FeSi-type ruthenium monosilicide in P213 by HSE06 with spin-orbit coupling → theoretical VBM–CBM gap 0.65 eV [measured: band gap 0.26 eV (electrical transport)]
Ba2Cu2O3 (barium copper oxide) in C2/m by r2SCAN → theoretical VBM–CBM gap 2.17 eV
cadmium gallate spinel by HSE06 → theoretical VBM–CBM gap 3.40 eV [measured: band gap 3.5 eV (powder, diffuse reflectance)]
Ca3GdTe4 (calcium gadolinium telluride) in R-3m by HSE06 → theoretical VBM–CBM gap 0.00 eV
ScGa3N4 (scandium gallium nitride) in Cm by an optimally tuned hybrid with spin-orbit coupling → theoretical VBM–CBM gap 3.57 eV
Ba4PbBi3O12 (barium lead bismuth oxide) in C2/m by r2SCAN → theoretical VBM–CBM gap 0.00 eV
Zr6AgIn in I-4m2 by r2SCAN → theoretical VBM–CBM gap 0.00 eV
AlSiS in R-3m by DD-r2SCANH → theoretical VBM–CBM gap 1.90 eV
Sr2Si5N8 in Pmn21 by an optimally tuned hybrid with spin-orbit coupling → theoretical VBM–CBM gap 5.16 eV [measured: optical gap 4.4 eV (approximate, reflection spectrum)]
trirutile-type lithium hexafluoromolybdate(IV) by HSE06 → theoretical VBM–CBM gap 2.12 eV
BaCd(CO3)2 in R-3 by HSE06 → theoretical VBM–CBM gap 5.46 eV
NaAlP2S6 in Fdd2 by r2SCAN → theoretical VBM–CBM gap 3.06 eV
ScOsGe in P-62m by r2SCAN → theoretical VBM–CBM gap 0.00 eV
Ta2Ge (tantalum germanide) in Pnma by r2SCAN+rVV10 → theoretical VBM–CBM gap 0.00 eV [measured: Ta2Ge (phase not stated): band gap 0 eV (a metal, no gap)]
AgZnGaTe3 (silver zinc gallium telluride) in C2221 by r2SCAN → theoretical VBM–CBM gap 0.93 eV
hexagonal YGaO3 in P63cm by HSE06 → theoretical VBM–CBM gap 4.71 eV
Li3BiO4 (lithium bismuth oxide) in Pnma by HSE06 → theoretical VBM–CBM gap 2.95 eV
strontium peroxide in I4/mmm by r2SCANh → theoretical VBM–CBM gap 4.33 eV
CdGa4Sb4S in R3m by HSE06 → theoretical VBM–CBM gap 0.69 eV
Sb2AsSe2 in C2/m by HSE06 → theoretical VBM–CBM gap 0.32 eV
zinc-blende ZnS in F-43m by HSE06 → theoretical VBM–CBM gap 3.43 eV [measured: band gap 3.54 eV (sphalerite, 298 K)]
calcium azide in Fddd by HSE06 with spin-orbit coupling → theoretical VBM–CBM gap 4.80 eV
Ca3Zr2O7 (calcium zirconium oxide) in Cmcm by an optimally tuned hybrid with spin-orbit coupling → theoretical VBM–CBM gap 5.87 eV
Sr3Ga2O6 (strontium gallium oxide) in R-3 by r2SCANh → theoretical VBM–CBM gap 4.28 eV
pyrochlore Dy2Zr2O7 by HSE06 (remark: 4f levels left out) → theoretical VBM–CBM gap 4.41 eV
LuCuS2 in P63/mmc by r2SCAN → theoretical VBM–CBM gap 1.95 eV
calcite-type indium borate by HSE06 → theoretical VBM–CBM gap 4.70 eV [measured: band gap 5.4 eV (powder)]
sinnerite (Cu6As4S9) by an optimally tuned hybrid with spin-orbit coupling → theoretical VBM–CBM gap 1.05 eV
Sn2SeBr2 in R-3m by HSE06 with spin-orbit coupling → theoretical VBM–CBM gap 1.16 eV
defect chalcopyrite cadmium gallium telluride in I-4 by DD-r2SCANH with spin-orbit coupling → theoretical VBM–CBM gap 1.86 eV
Ba2Y2Zn8O13 (barium yttrium zinc oxide) in Cm by HSE06 → theoretical VBM–CBM gap 3.21 eV
Y2GaTe (yttrium gallium telluride) in Cmcm by HSE06 → theoretical VBM–CBM gap 0.00 eV